Calculated properties

When TiNb2C2 (R-3m) is calculated with r²SCAN, the resistivity ρ at 300 K is 19.8 μΩ cm.

We ran rVV10 on Hf4ZrS9Te (P3m1) and found that its lowest zone-centre optic mode frequency (negative when imaginary) is 12.80 1/cm.

When Cd3Zn2SeTe4 (I-4m2) is calculated with SG4, the second-order elastic constant C13 is 39.65 GPa, the second-order elastic constant C33 is 58.83 GPa, the second-order elastic constant C44 is 21.76 GPa, the Poisson's ratio (Voigt–Reuss–Hill average) is 0.342, the polycrystalline longitudinal elastic wave velocity vl is 3.430 km s⁻¹ and the polycrystalline transverse sound velocity is 1.679 km s⁻¹.

When LiCaSb (P4/nmm) is calculated with GGA-PBEsol, the harmonic average of the effective mass of holes over crystal directions is 0.268 m_e, the polycrystalline shear modulus in the Voigt-Reuss-Hill approximation is 28.36 GPa, the modulus of elasticity (Hill average) is 68.45 GPa, the second-order elastic constant C11 is 87.68 GPa and the second-order elastic constant C12 is 14.01 GPa.

We ran HSE06 on Sc3HfZr2Ir6 (C2/m) and found that its ΔEf is -1.11 eV per atom.

We ran LDA on Tl3In2Cl2Br3 (Cm) (+2.4% biaxial strain in the (001) plane) and found that its strain energy per atom is 2.373 meV per atom and its average in-plane stress (tensile positive) is 0.492 GPa.

We ran r²SCAN on Cd4MgS4Te (I-4m2) and found that its atomic volume is 26.6 Å^3/atom.

When Mg2Pb2SnS5 (R3m) (-2.4% uniaxial strain along [0001]) is calculated with HSE06, the atomic volume is 22.4 Å^3/atom.

We ran WC on L10 AuPd and found that its electronic DOS in a window of about ±0.4 eV centered on the Fermi energy is 0.829 states/eV per atom.

We ran rSCAN on CsHI2 (I4/mcm) and found that its atomic volume is 43.1 Å^3/atom.

We ran GGA-PBEsol on Au2SiSb (R3m) (at the lattice parameters of Au2GaSb) and found that its electronic DOS in a window of about ±0.2 eV centered on the Fermi energy is 0.465 states/eV per atom, its Fermi-surface average of vF is 8.617 10⁵ m/s, its polarization-averaged intraband plasma energy is 7.095 eV, its intraband plasma energy for polarisation parallel to the basal plane is 7.200 eV, its c-axis Drude plasma frequency is 6.880 eV and its orientation-averaged ρλ product is 9.292 10⁻¹⁶ Ω m².

We ran SevenNet-0 (machine-learned potential) on W2Ta3 (C2/m) (at the lattice parameters of Nb2Ta3) (remark: without LO-TO splitting) and found that its highest optical phonon frequency at Γ is 133 1/cm.

We ran HSE06 on B2 KH ((001)-plane biaxial strain: +2.4%) and found that its calculated minimum direct band gap is 4.736 eV, its strain energy per atom is 3.131 meV per atom and its average in-plane stress (tensile positive) is 1.144 GPa.

When BaRh2Ge2 (I4/mmm) (at the lattice parameters of BaAg2Ge2) is calculated with r²SCAN, the electronic DOS in a window of about ±0.2 eV centered on the Fermi energy is 0.834 states/eV per atom.

When Zr6AlGa2N3 (C2/m) is calculated with HSE06, the ΔEf is -1.19 eV per atom.

When ZrV5Ga2N2 (Amm2) is calculated with GGA-PBEsol, the electronic DOS in a window of about ±0.4 eV centered on the Fermi energy is 0.790 states/eV per atom, the polycrystalline shear modulus in the Voigt-Reuss-Hill approximation is 86.60 GPa, the modulus of elasticity (Hill average) is 224.1 GPa, the Γ-point frequency of the computational cell's topmost phonon branch is 631.2 1/cm, the Zr3GaN–V3GaN mixing energy (Cmcm endmembers as reference) is 49.30 meV per atom and the Poisson's ratio (Voigt–Reuss–Hill average) is 0.294.

We ran HSE06 on Ba3La4S9 (R3) and found that its calculated VBM–CBM gap is 3.36 eV.

We ran HSEsol on wurtsalt ZnZrN2 ((0001) biaxial strain, ε∥ = +3%, ε⊥ = 0) and found that its calculated minimum direct band gap is 3.451 eV.

When V4Au (I4/m) (at the lattice parameters of Ta4Au) is calculated with optB86b-vdW, the electronic DOS in a window of about ±0.2 eV centered on the Fermi energy is 1.351 states/eV per atom.

We ran GFN1-xTB (tight binding) on GeSi3 (R3m) ((0001)-plane biaxial strain: +1.6%) and found that its strain energy per atom is 5.899 meV per atom and its average in-plane stress (tensile positive) is 2.547 GPa.

When Be2Hg2STe3 (Pmm2) is calculated with r²SCAN, the average electron effective mass is 0.10 m_e.

When CrTe2 (P63/mmc) is calculated with r2SCAN+rVV10 (remark: not the ground state; doubtful; without LO-TO splitting), the highest optical phonon frequency at Γ is 341 1/cm.

We ran GGA-PBEsol on Ti2Sn (P63/mmc) ((0001)-plane biaxial strain: +3%) and found that its atomic volume is 18.6 Å^3/atom. When unstrained Ti2Sn (P63/mmc) is measured, the volume is 17.81 Å³/atom (diffraction).

When InGaAl4N5As (Cm) is calculated with HSE06, the calculated VBM–CBM gap is 0.00 eV.

We ran AM05 on Co4N (Pm-3m) ((111)-plane biaxial strain: +1.5%) and found that its atomic volume is 10.0 Å^3/atom.

When CaWO4 (I41/a) (+2.25% shear deformation between [001] and [110]) is calculated with GGA-PBEsol, the calculated minimum direct band gap is 4.092 eV.

When Sc2ZrZn (P4mm) is calculated with GGA-PBEsol, the second-order elastic constant C13 is 66.67 GPa, the second-order elastic constant C33 is 92.71 GPa, the second-order elastic constant C44 is 53.09 GPa, the polarization-averaged intraband plasma energy is 2.860 eV, the intraband plasma energy for polarisation parallel to the basal plane is 2.997 eV and the c-axis Drude plasma frequency is 2.566 eV.

We ran HSE06 on Ti6Ga2C (Fm-3m) (remark: doubtful) and found that its ΔEf is -0.52 eV per atom.

We ran optB88-vdW on Zr2ZnN (R-3m) and found that its atomic volume is 16.2 Å^3/atom.

When SnHfSi2O7 (C2) is calculated with GGA-PBEsol, the polycrystalline shear modulus in the Voigt-Reuss-Hill approximation is 62.45 GPa, the modulus of elasticity (Hill average) is 160.1 GPa, the Γ-point frequency of the computational cell's topmost phonon branch is 991.2 1/cm, the Poisson's ratio (Voigt–Reuss–Hill average) is 0.282, the polycrystalline longitudinal elastic wave velocity vl is 6.092 km s⁻¹ and the polycrystalline transverse sound velocity is 3.356 km s⁻¹.

We ran r²SCAN on Na2ThAs2 (P-3m1) ((11-20)-plane biaxial strain: -1.2%) (remark: without LO-TO splitting) and found that its highest optical phonon frequency at Γ is 204 1/cm.

We ran PET-MAD-S 1.6 (machine-learned potential) on T′-La2CuO4 (I4/mmm) (+2% biaxial strain in the (110) plane) and found that its strain energy per atom is 9.268 meV per atom and its average in-plane stress (tensile positive) is 5.122 GPa.